monoclinic Hg3Te2I2 (space group C2, No. 5)
functional: r²SCAN+rVV10
V/N: 37.0 Å^3/atom
experimental value: Hg3Te2I2 (C2/c): volume 34.77 Å³/atom (diffraction)

monoclinic Mg2Ti3O8 (space group C2/m, No. 12)
functional: r²SCANh
V/N: 10.8 Å^3/atom

monoclinic InTa2Nb6S24 (space group C2/m, No. 12)
functional: vdW-DF-cx
V/N: 18.2 Å^3/atom

trigonal Sr6CaY2O9 (space group P-31m, No. 162)
functional: r²SCAN+rVV10
V/N: 15.7 Å^3/atom

hexagonal Y2BeSi3 (space group P6/mmm, No. 191)
functional: r2SCAN
V/N: 18.0 Å^3/atom

hexagonal Fe6Ga2B (space group P-62m, No. 189)
functional: r2SCAN
V/N: 11.6 Å^3/atom

KLiSn2Te3 (space group P4/nmm)
functional: r²SCANh
V/N: 32.8 Å^3/atom

rhombohedral CaHgO2 (space group R-3m, No. 166)
functional: r²SCAN+rVV10
V/N: 17.0 Å^3/atom

monoclinic AcSiBO5 (space group Pc, No. 7), NM calculation
functional: HSE06
V/N: 11.9 Å^3/atom

rhombohedral Ti9B2N8 (space group R-3m, No. 166)
functional: r2SCAN
V/N: 9.3 Å^3/atom

Y4As3Se (space group Pm-3m)
functional: r²SCAN+rVV10
V/N: 24.2 Å^3/atom

monoclinic AgGeSbSe3 (space group Cc, No. 9)
functional: HSEsol
V/N: 24.1 Å^3/atom